We ran B3LYP on rhombohedral praseodymium orthoaluminate and found that its volume is 11 Å^3/atom. Experiment gives PrAlO3 (R-3c) a volume of 10.78 Å³/atom (diffraction).
We ran revPBE on triphylite (lithium ferrophosphate) and found that its volume is 11 Å^3/atom. Measurements on it find a volume of 10.39 Å³/atom (293 K, diffraction).
When rock-salt NbC (space group Fm-3m) is calculated with optB86b-vdW, the volume is 11 Å^3/atom. In experiments on it, the volume is 11.16 Å³/atom (diffraction).
When YB6 (yttrium hexaboride) (space group Pm-3m) is calculated with revTPSS, the volume is 10 Å^3/atom.
When Ba4Ge3S9Cl2 (space group P63) is calculated with DFT-r2SCAN, the volume is 29 Å^3/atom. In experiments on it, the volume is 27.96 Å³/atom (293 K, diffraction).
We ran vdW-DF3-opt2 on WAl4 (space group Cm) and found that its volume is 16 Å^3/atom.
When GaCl3 (space group C2/m) is calculated with DFT (LDA), the volume is 26 Å^3/atom. Measurements on it find a volume of 29.31 Å³/atom (diffraction).
We ran revPBE on LiAlO2 (lithium metaaluminate) (space group P41212) and found that its volume is 11 Å^3/atom. Experiment gives it a volume of 10.43 Å³/atom (345 K, diffraction).
We ran vdW-DF-cx on Ag8SnSe6 (space group Pmn21) (remark: it relaxed far from the starting structure) and found that its volume is 22 Å^3/atom. In the lab, it shows a volume of 22.80 Å³/atom (diffraction).
When berndtite (tin(IV) sulfide) (space group P-3m1) is calculated with DFT-PBE, the volume is 28 Å^3/atom.
When CuAlTe2 (copper aluminum telluride) (space group I-42d) is calculated with vdW-DF-cx, the volume is 27 Å^3/atom.
We ran r2SCAN+D3 on cementite (triiron carbide) and found that its volume is 10 Å^3/atom. In the lab, it shows a volume of 9.70 Å³/atom (320 K, diffraction).
When chalcopyrite zinc germanium diarsenide (space group I-42d) is calculated with optB86b-vdW, the volume is 23 Å^3/atom. Experimentally, it has a volume of 22.40 Å³/atom (diffraction).
We ran SCAN on beta-beryllium diiodide and found that its volume is 35 Å^3/atom. Experiment gives it a volume of 33.01 Å³/atom (diffraction).
When spherocobaltite (cobalt(II) carbonate) is calculated with DFT-r2SCAN, the volume is 9 Å^3/atom. When CoCO3 (R-3c) is measured, the volume is 9.39 Å³/atom (diffraction).
We ran r2SCAN+U on CeWO4Cl (space group Pc) and found that its volume is 16 Å^3/atom. Experiment gives it a volume of 15.78 Å³/atom (298 K, diffraction).